With r2SCAN, we obtain for CsBa3 (Fm-3m, cubic) a V/N of 74 Å3/atom.
Experimentally, SnO2 (P42/mnm) has a volume of 11.91 Å³/atom (diffraction). Calculations on cubic SnO2 (Pa-3, cubic) with PBE+D3 yield a V/N of 12 Å3/atom.
With PBE+D3(BJ), we obtain for Al8Te3Se3S2 (Pm, monoclinic) a V/N of 26 Å3/atom.
Experimentally, TiAl2 (Cmmm) has a volume of 16.09 Å³/atom (diffraction). Calculations on h-TiAl2 with PBE yield a V/N of 16 Å3/atom.
Calculations on NbAsO5 (P4/nmm) with SevenNet-0 (machine-learned potential) yield a V/N of 14 Å3/atom.
Calculations on B27 TiSi with PBEsol yield a V/N of 15 Å3/atom.
Calculations on Pt2GeSi (Pmc21, orthorhombic) with PBEsol yield a V/N of 16 Å3/atom.
With PBE, we obtain for Sr3Ca3Hg4 (Amm2, orthorhombic) a V/N of 32 Å3/atom.
With LDA, we obtain for Nb6CdIn (Pm-3, cubic) a V/N of 18 Å3/atom.
Experiment gives LiF (Fm-3m) a volume of 8.17 Å³/atom (diffraction). With PBEsol, we obtain for griceite (LiF) a V/N of 8 Å3/atom.
Experimentally, NiCrO4 (Cmcm) has a volume of 11.51 Å³/atom (diffraction). Calculations on NiCrO4 (Cmcm, orthorhombic) with MACE-MPA-0 (machine-learned potential) yield a V/N of 12 Å3/atom.
With bond-order (force field), we obtain for Cd4Te3Se (P-43m, cubic) a V/N of 32 Å3/atom.
With rVV10, we obtain for SnPbGe2Se4 (Pm, monoclinic) a V/N of 27 Å3/atom.
With PBEsol, we obtain for MgZn2CdO4 (Pm, monoclinic) a V/N of 13 Å3/atom.
With PBE, we obtain for Cs2PdHgI6 (I4/mmm) a V/N of 45 Å3/atom.
Calculations on Rb3Ag2AuC6N6 (P-1, triclinic) with PBE yield a V/N of 27 Å3/atom.